Within sX-LDA, trigonal PtK₂C₆N₆ (P3̄1m, No. 162) is found to have a calculated Eg (direct) of 6.855 eV.
Within HSE06, Sc6MgZnO2 (Fm-3m) (-0.8% biaxial strain in the (110) plane) is found to have a calculated band-gap energy of 0.00 eV.
Within r2SCAN, Ba3Cu6SiGe2 (C2/m) (C2/m order with 67% unlike pairs) is found to have a unit cell dimension a of 7.285 angstrom, a lattice constant b of 12.71 angstrom, a lattice parameter c of 6.144 angstrom, a volumetric mass density of 6.142 g/cm3 and an average nearest-neighbor distance of 2.619 angstrom.
Within rev-vdW-DF2, monoclinic Ge₂Sb₄SeTe₇ (Pm, No. 6) (+2.25% shear strain between [010] and [001]) is found to have a strain energy of 1.098 meV per atom and a τ of 0.510 GPa.
Within HSE12, LiAgC2 (P-6m2) (+1.5% biaxial strain in the (0001) plane) is found to have an effective mass of electrons of 0.36 m0.
Within rigid-ion Morse (force field), CaO (+2.4% uniaxial strain along [110]) is found to have an atomic volume of 13.7 Å3/atom. Experiment gives unstrained CaO (Fm-3m) a volume of 13.92 Å³/atom (300 K, diffraction).
Within PBEsol, trigonal In₂V₃TiGe₂ (P3m1, No. 156) is found to have an atomic volume of 17.3 Å3/atom.
orthorhombic Ti₂I₃Br₃ (Amm2, No. 38) was studied in PBEsol, where its electronic density of states near the Fermi level (within about 0.2 eV) equals 0.794 states/eV per atom.
trigonal HfLi₂Br₆ (P3̄1m, No. 162) was studied in r2SCAN+D3(BJ), where its formation energy equals -1.89 eV/atom.
Within PBEsol+DMFT, rhombohedral Ni₇Mn (R3̄m, No. 166) (on the lattice of MnPd7) is found to have a maximum long-time d-shell magnetic moment in the paramagnetic phase of 4.058 μB and an instantaneous d-shell moment (maximum over sites) of 4.132 μB.
monoclinic CuNi₂Co₃ (C2/m, No. 12) was studied in SevenNet-0 (machine-learned potential), where its K0 equals 190 GPa.
Within PBEsol, Ba2ZnF6 (I4/mmm) (-3% biaxial strain in the (110) plane) is found to have a strain energy of 8.133 meV per atom and an avg. in-plane stress (+ = tension) of -2.669 GPa.
tetragonal MnCdSi (P4/nmm, No. 129) was studied in SevenNet-0 (machine-learned potential) (remark: not the ground state; doubtful: it relaxed to a cell whose proportions differ from the given one's by over 8%), where its formation energy equals 0.02 eV/atom.
tetragonal Zn₄Li₁₀O₉ (P4₂/nmc, No. 137) (+1% biaxial strain in the (001) plane) was studied in SG4, where its effective mass of electrons equals 0.49 m0.
tetragonal Au₂PtIn₃ (P4/mmm, No. 123) (on the lattice of Mg3PtAu2) was studied in LDA, where its electronic density of states near the Fermi level (within about 0.2 eV) equals 0.263 states/eV per atom.
Within HSE12s, rhombohedral AmRbO₂F₂ (R3̄m, No. 166) (+0.75% biaxial strain in the (11-20) plane) is found to have a magnetic moment per atom of 0.67 μB per atom.